Simulation summary

According to PBEsol, Cu₄Mo (space group I4/m) has a density of states within about 0.2 eV of the Fermi level of 0.886 states/eV per atom, a Drude plasma energy (mean over directions) of 3.154 eV, a Drude plasma energy (in the basal plane) of 3.036 eV, a Drude plasma energy (along c) of 3.379 eV, a resistivity times mean free path, ρλ (mean over directions) of 11.86 10⁻¹⁶ Ω m² and a resistivity times mean free path, ρλ (in the basal plane) of 12.40 10⁻¹⁶ Ω m².

According to PBEsol, Sr2CaO3 (space group P-3m1) (-0.5% biaxial strain in the (0001) plane) has an energy relative to the unstrained cell of 0.590 meV/atom and a mean in-plane stress, positive in tension of -1.009 GPa.

At the r2SCAN level, In₂Y₂Se (space group C2/m) (remark: doubtful: two programs disagree under PBEsol) shows a density of 6.220 g/cm³.

At the HSE06 level, Sc2Zr2CoNiZn2 (space group I4mm) (at 8 GPa) shows a calculated band gap of 0.00 eV.

According to r²SCAN+D4, Ag₂SrSe₂ (space group P-3m1) (remark: without LO-TO splitting) has a highest zone-center phonon frequency of 168 cm⁻¹.

According to PBEsol, Al2RuCu (space group Fm-3m) (remark: without LO-TO splitting) has a highest zone-center phonon frequency of 326 cm⁻¹.

At the PBEsol level, Al2RuPd (space group Fm-3m) (on the lattice of Hf2RuPd) shows a lowest optical phonon at the zone centre (negative if imaginary) of 83.95 cm⁻¹.

At the PBEsol level, ZnCuCa₄ (space group P4/mmm) (remark: without LO-TO splitting) shows a highest zone-center phonon frequency of 184 cm⁻¹.

At the PBEsol+DMFT level, Ir5Ni (space group P4/mmm) shows a largest lasting moment of a d shell in the paramagnet of 0.134 μB, a largest instantaneous moment of a d shell of 1.065 μB and a mass enhancement of the quasiparticles of 1.106.

At the HSE06 level, ZrNiO₃ (space group R-3) shows a volume of 11.4 Å³ per atom.

According to PBEsol, Al5N2P2As (space group R3m) has an elastic Debye temperature of 500.0 K.

According to HSE06, ordered Hf₀.₅Zr₀.₅TaGe (space group I4mm) (-1% uniaxial strain along [110]) has a calculated band gap of 0.00 eV.

According to r2SCAN, IrSc₅ (space group C2/m) has a formation energy of -0.40 eV per atom.

At the HISS level, Al₃N₂P (space group P3m1) (+4.5% shear strain between [0001] and [11-20]) (remark: doubtful) shows a calculated smallest direct gap of 0.390 eV.

According to PBEsol, LiReO4 (space group I-4) has a volume of 25.3 Å³ per atom. In experiments on LiReO4 (P-1), the volume is 14.47 Å³/atom (diffraction).

At the r2SCAN level, Heusler SnCo₂Ti (remark: without LO-TO splitting) shows a highest zone-center phonon frequency of 232 cm⁻¹.

According to LDA (VWN), AuNb₂Ti₃ (space group P4/mmm) has a calculated band gap of 0.00 eV.

According to PBEsol, InPd₂Zr (space group P6₃/mmc) has a density of states within about 0.2 eV of the Fermi level of 0.626 states/eV per atom, a shear modulus (Hill average) of 46.24 GPa, a Young's modulus (Hill average) of 126.0 GPa, an elastic constant C11 of 232.9 GPa, an elastic constant C12 of 121.7 GPa and an elastic constant C13 of 104.3 GPa.

At the PBEsol level, Li3YSb2 (space group P-3m1) shows a formation energy of -0.86 eV per atom.

According to r²SCAN50, CdSbCl (space group P2₁/m) has a calculated band gap of 3.25 eV.

According to PET-OMat-S (machine-learned potential), ordered Cd₀.₅Hg₀.₅S₀.₂₅Se₀.₅Te₀.₂₅ (space group C2) has a bulk modulus of 42 GPa.

According to HSE06, AlZn₃ (space group C2/m) (+2% biaxial strain in the (010) plane) has a lowest optical phonon at the zone centre (negative if imaginary) of 76.18 cm⁻¹.

According to r2SCAN, AlN (space group R3m) (at 5 GPa) has a lattice constant a of 3.071 Å, a lattice constant c of 37.36 Å, a density of 3.346 g/cm³, a mean distance to the nearest neighbour of 1.875 Å, a shortest distance from N to its first shell of neighbours of 1.873 Å and a longest distance from N to its first shell of neighbours of 1.884 Å. In experiments on AlN (cph, P63mc) at ambient pressure, the density is 3.27 g/cm³ (from lattice parameter).

At the r2SCAN level, Ba₂KPO (space group P4/mmm) shows a calculated band gap of 0.82 eV.